[r2SCAN+rVV10] Mg3Pt5 (No. 65), (111) facet: surface energy σ = 2.02 J/m^2
[r2SCAN meta-GGA] Ba3(PSe4)(PO4) (No. 2): magnetic moment per atom = 0.00 μB per atom
[r2SCAN meta-GGA] itsiite (Ba2CaSi4B2O14), (101) facet: ionization potential (IP) = 4.78 eV
[r2SCAN meta-GGA] FePt3Sb8 (No. 10): mass per unit volume = 9.64 g cm⁻³, energy above the convex hull of competing phases = 32 meV/atom, cohesive energy (E_coh) = 3.87 eV/atom, N(E_F) = 0.21 per eV per atom
[HSE06 hybrid DFT] Na2AgSb (No. 63): calculated band-gap energy = 1.07 eV
[r2SCAN meta-GGA] Nd2Zr2O7 (Fd-3m): α_V/3 at 300 K (r2SCAN, full QHA) = 12.5 ×10⁻⁶ K⁻¹, absolute ratio of negative- to positive-Grüneisen mode contributions to thermal expansion at 300 K, calculated with r²SCAN = 0.00 % [lab value: linear thermal expansion coefficient = 9.6 10⁻⁶/K]
[G0W0@r2SCAN] barium ditelluride (No. 140): bandgap calculated with G0W0 = 1.56 eV
[r2SCAN meta-GGA] BaAuSb (No. 194): volume per atom = 31.3 Å³ per atom [lab value: volume = 30.23 Å³/atom (diffraction)]
[BEEF-vdW, on RPBE's structures] Rh2Bi3 (P63/mmc), (0001) surface: H adsorption energy (BEEF-vdW) = -0.03 eV, ΔE_OOH* (BEEF-vdW) = 3.56 eV, ΔΔE_ads(H − OOH) from DFT with BEEF-vdW = -3.58 eV
[r2SCAN meta-GGA] monoclinic indium germanate: mass per unit volume = 5.65 g cm⁻³, energy above the convex hull of competing phases = 12 meV/atom, cohesive energy (E_coh) = 4.75 eV/atom
[r2SCAN+rVV10] MgGa2SiN4 (No. 31), (110) facet, against: InP (remark: about 0.6 eV more on a face of like energy): IE (semilocal DFT) = 5.55 eV, electron affinity (semilocal DFT) = 2.13 eV
[r2SCAN+rVV10] PtGeS (No. 29), (010) facet: surface energy σ = 1.01 J/m^2